First-principles data

- orthorhombic Al1 As1 Ga4 N4 [Imm2]: HSE06 calculated bandgap energy 0.00 eV
- tetragonal Ba1 Li2 O4 Zr1 [I-42m]: PBEsol Debye temperature ΘD from the average sound velocity 344.3 K
- tetragonal Au2 N1 Sr4 [I4/mmm]: HSE06 (remark: doubtful: it includes the strain energy of another functional's geometry) ΔEf -0.56 eV per atom
- monoclinic Bi1 S2 Sc1 [C2/c], -1.6% uniaxial strain along [010]: r2SCAN (remark: doubtful) energy relative to the unstrained structure 1.318 meV per atom
- SrMg2PtGe [I4mm]: r2SCAN ρab (phonon-limited, 300 K) 29.82 uOhm cm, phonon-limited resistivity along the c axis at 300 K 7.770 uOhm cm, electron-phonon mass enhancement parameter λ 0.285, electronic mean free path at T = 300 K 12.73 nm
- tetragonal Cu2 O1 Se1 [I-42d]: r2SCAN lowest zone-center optical phonon frequency (negative if imaginary) 27.85 1/cm
- rhombohedral Bi1 Li2 Na1 [R3m]: r2SCAN V/N 26.2 Å^3/atom
- Ga2AlInAs3Sb [Cm], +1% biaxial strain in the (100) plane: GW (G0W0@HSE06) calculated bandgap energy 1.02 eV
- tetragonal Ge3 Y4 Zn1 [P4/mmm]: PET-OMat-S (machine-learned potential) (remark: without LO-TO splitting) highest-frequency Γ mode without LO–TO splitting 199 1/cm
- MoIrGeSi [P4mm]: SG4 electronic density of states near the Fermi level (within about 0.2 eV) 0.570 states/eV per atom, Fermi velocity averaged over the Fermi surface 4.878 10⁵ m/s
- MgCu2Al3 [P4/mmm]: r2SCAN ρab (phonon-limited, 300 K) 6.092 uOhm cm, phonon-limited resistivity along the c axis at 300 K 8.990 uOhm cm, electron-phonon mass enhancement parameter λ 0.329, electronic mean free path at T = 300 K 15.17 nm
- rhombohedral Cd1 Mg2 S4 Sn1 [R3m], on the lattice of Mg2CdZnS4: PBEsol calculated Eg^dir 1.454 eV
- orthorhombic Ce1 Ga6 Ir2 La1 [Amm2], +1% biaxial strain in the (001) plane: r2SCAN V/N 19.6 Å^3/atom
- rhombohedral Mg1 Se4 Y2 [R-3m]: rVV10 V/N 30.9 Å^3/atom
- Mg4TaNbN6 [Cm]: LDA orientationally averaged electronic relative permittivity εr,∞ 5.456, n_avg (long-wavelength limit, mean over directions) 2.336
- rhombohedral N4 Sn3 [R-3m]: r2SCAN V/N 13.1 Å^3/atom
- Ba2GaNbO6 [Fm-3m], +3% biaxial strain in the (111) plane, other dimensions held: HSE06+BSE binding energy E_bind of the lowest momentum-direct exciton 0.766 eV, n(589 nm) with excitonic effects 2.302
- cubic Ga1 Pd1 [Pm-3m]: r2SCAN V/N 14.6 Å^3/atom [measured: Ga1 Pd1 (P213): volume 14.68 Å³/atom (295 K, diffraction)]
- cubic CaF2, +2% uniaxial strain along [110]: HSE06+BSE binding energy E_bind of the lowest momentum-direct exciton 1.316 eV, energy of the lowest optically active exciton 8.293 eV, n(589 nm) with excitonic effects 1.572 [measured: unstrained CaF2 (Fm-3m): exciton binding energy 1 eV (single crystal, from exciton peak to conduction band bottom, spectra accuracy about 0.6 eV, X-ray emission/quantum yield spectra), refractive index 1.43 (typical value)]
- trigonal Ca2 Mg1 O3 [P-3m1]: PBEsol hole eff. mass (directional harmonic avg.) 0.891 m₀, Voigt–Reuss–Hill shear modulus 80.78 GPa, E_VRH 199.4 GPa, elastic tensor component C11 225.4 GPa, elastic tensor component C12 78.96 GPa
- Cu2ZnGeTe4 [I-4], -2% uniaxial strain along [100]: PBEsol V/N 26.4 Å^3/atom
- MgGeN2 [R3m], +1% uniaxial strain along [0001]: AM05 V/N 12.4 Å^3/atom
- rhombohedral Cd3 Se4 Zn1 [R3m], at 1 GPa: HSE06 (remark: without LO-TO splitting) highest-frequency Γ mode without LO–TO splitting 227 1/cm
- MAX-phase Zr2GaC: WC ΔEf -0.82 eV per atom
- orthorhombic Au2 Cu1 Mg3 [Cmmm]: LDA electronic density of states near the Fermi level (within about 0.2 eV) 0.284 states/eV per atom
- monoclinic Cr3 Fe1 V4 [C2]: HSE06 ΔEf 0.38 eV per atom
- cubic Pd1 Pt1 Sc1 Y1 [F-43m]: MACE-MPA-0 (machine-learned potential) V/N 19.8 Å^3/atom
- orthorhombic Cd6 S5 Se1 [Pmm2]: PBEsol hole eff. mass (directional harmonic avg.) 0.288 m₀, Voigt–Reuss–Hill shear modulus 17.26 GPa, E_VRH 47.22 GPa, νH 0.368, speed of sound (longitudinal, polycrystalline) 4.062 km s⁻¹
- Sr3Ca3Pt3Ag2Au [C2], +2.4% biaxial strain in the (100) plane: PBEsol (remark: without LO-TO splitting) highest-frequency Γ mode without LO–TO splitting 174 1/cm
- tetragonal Al3 As1 P2 [I-4m2], +1.5% biaxial strain in the (001) plane: Hartree-Fock energy relative to the unstrained structure 3.902 meV per atom, avg. in-plane stress (+ = tension) 2.282 GPa
- Hf3S5Se [Cm]: TASK (remark: doubtful) electron effective mass 0.63 m₀
- hexagonal B1 Fe6 Ge1 Si1 [P-6]: r2SCAN net magnetization 1.51 μB per atom